Calculated properties

When AlB2-type NbB2 (P6/mmm) (under +1.2% of biaxial strain in the (0001) plane) is calculated with PBEsol, the lattice parameter along the a axis is 3.133 angstrom and the lattice constant c is 3.255 angstrom. Measurements on unstrained NbB2 (ε, AlB2 type, P6/mmm) find a = 3.089, c = 3.3 Å. When K1 Na2 Nb3 S9 (P3m1) is calculated with PBEsol, the theoretical energy band gap is 0.42 eV. We ran r2SCAN+rVV10 on Si substituting for Sn (site 2 of 2) in HfSn3O8 (C222) (1 in 12) (remark: doubtful: it includes the strain energy of another functional's geometry) and found that its substitutional energy is -1.71 eV. We ran rVV10 on $\mathrm{In_{Cu}}$ in Cu1 O4 Sn3 (P4mm) (1 in 4) and found that its lattice parameter along the a axis is 3.887 angstrom, its lattice constant c is 9.512 angstrom, its average distance from the dopant site to its 4 nearest neighbors is 2.272 angstrom and its per-atom volume change ΔV/V$_{0}$ is 4.321 %. When Ge1 S1 Se3 Sn1 (P3m1) (under -1.6% of biaxial strain in the (0001) plane) is calculated with r²SCAN, the theoretical largest energy gap near the Fermi level is 0.261 eV and the theoretical electronic gap between occupied and empty levels is 0.261 eV. We ran PBE on CrTe (Fm-3m) and found that its average volume per atom is 23.6 Å3/atom. Experimentally, CrTe (P63/mmc) has a volume of 21.31 Å³/atom (diffraction). We ran HSE06@PBE on the (001) face of rutile-type silica (8.1 Å film) and found that its theoretical energy band gap is 4.40 eV. Experiment gives bulk SiO2 (P42/mnm) an optical gap of 8.75 eV (single crystal, 290 K, optical absorption threshold). We ran SevenNet-l3i5 (machine-learned potential) on the (010) face of Si1 Sn1 (Amm2) (16.9 Å film, hydrogen-capped) and found that its surface energy γ relative to the bulk crystal and gas-phase H$_{2}$ is 0.651 J m-2. When the (001) face of Ba2 Hf1 O4 (I4/mmm) (6.8 Å film) is calculated with PBEsol, the ionization potential (IP) is 3.65 eV. We ran AM05 on the (001) face of Ag2 Pd1 (Immm) (13.0 Å film) and found that its total DOS at the Fermi energy is 0.356 states/eV per atom. We ran PBE0@PBE on the (010) face of orthorhombic zinc monoantimonide (7.7 Å film) and found that its theoretical energy band gap is 1.62 eV. Measurements on bulk ZnSb (Pbca) find a band gap of 0.5 eV (298 K). When the (010) face of As5 Ga3 In2 (Cm) (8.2 Å film) is calculated with r²SCAN, the surface energy σ is 0.61 J m-2. We ran PBE+D3(BJ) on PtTe (R-3m) and found that its lattice parameter along the a axis is 3.968 angstrom and its lattice constant c is 19.65 angstrom. As measured, PtTe (R-3m) has a = 3.963, c = 19.98 Å (diffraction). When Cd1 Mg2 O4 Zn1 (R$\bar{3}$m) is calculated with PBEsol, the conduction-band effective mass is 0.25 m_0. We ran MACE-MPA-0 (machine-learned potential) on $\mathrm{Sr_{K}}$ in potassium (K) (Im$\bar{3}$m) (1 in 32) and found that its substitutional energy is 0.42 eV. We ran LDA on a neutral As vacancy (next to 1 Al and 3 Ga) in Ga4AlAs5 (Imm2) (30-atom cell, from the pure elements) (remark: doubtful: it includes the strain energy of another functional's geometry) and found that its E$_{f}$ is 3.66 eV.